DFT-HSE06 gives Pt2Mo-type MoNi2 (Immm) (-4.5% biaxial strain in the (001) plane, other dimensions held) a calculated band gap of 0.00 eV.
DFT-HSE06 predicts that MgZn5Se4Te2 (P3m1, No. 156) has a calculated minimum direct band gap of 1.582 eV and a directional harmonic mean hole mass ⟨1/m_h*⟩⁻¹ of 0.323 m_0.
DFT (LDA) gives Cu2Zn3 (R-3m) (on the lattice of Pd2Zn3) a DOS near E_F (about ±0.2 eV) of 0.237 states/eV per atom.
MACE-MPA-0 (machine-learned potential) gives Ga2B5As2Sb5 (R3m) (remark: doubtful: it relaxed to a cell whose proportions differ from the given one's by over 8%; without LO-TO splitting) a highest Γ-point phonon frequency of 489 1/cm.
DFT-r2SCAN gives Ga3Al3P2Sb4 (P3m1) (remark: without LO-TO splitting) a highest Γ-point phonon frequency of 421 1/cm.
PBE0 predicts that Al4SiC4 (P63mc, No. 186) (+1% uniaxial strain along [1-100]) has a calculated minimum direct band gap of 3.343 eV, an E(ε) − E(0) of 1.167 meV/atom and a uniaxial normal stress (compression negative) of 3.357 GPa. Measurements on unstrained Al4SiC4 (hexagonal wurtzite-type Al4SiC4, P63mc) find a smallest direct gap of 3.2 eV (phase modulated spectroscopic ellipsometry).
DFT (LDA) gives CsRbOsO2F4 (Cm, No. 8) a formation enthalpy of -2.42 eV per atom.
optB88-vdW gives ordered K0.5Li0.5CuBr2 (I222, No. 23) a formation enthalpy of -1.19 eV per atom.
PET-OMat-S (machine-learned potential) gives FePt2Pd (P4/mmm, No. 123) (remark: not the ground state) a formation enthalpy of -0.20 eV per atom.
r2SCAN+D3(BJ)-ATM predicts that Tl2Ti2O7 (C2/m) has a volume per atom of 14.5 Å³/atom.
SevenNet-l3i5 (machine-learned potential) predicts that TiWAl (I4mm, No. 107) (remark: doubtful: it relaxed to a cell whose proportions differ from the given one's by over 8%) has a volume per atom of 15.7 Å³/atom.
SCAN gives BaAg2Ga (R-3m, No. 166) a volume per atom of 26.1 Å³/atom.
rVV10 predicts that Ge3Se2S (P-1, No. 2) (remark: doubtful: it relaxed to a cell whose proportions differ from the given one's by over 8%) has a volume per atom of 24.5 Å³/atom.
DFT-r2SCAN gives Ba2MgS2Cl2 (I4/mmm, No. 139) a static dielectric constant ε_0 of 18.1.
DFT-PBEsol gives ordered In0.2Al0.8N (Imm2, No. 44) (-1% biaxial strain in the (001) plane) an E(ε) − E(0) of 1.834 meV/atom and an average in-plane stress (tensile positive) of -2.542 GPa.
DFT-r2SCAN gives ordered LiBa0.5Ca0.5P (P-3m1, No. 164) a lowest zone-center optical phonon frequency (negative if imaginary) of 82.82 1/cm.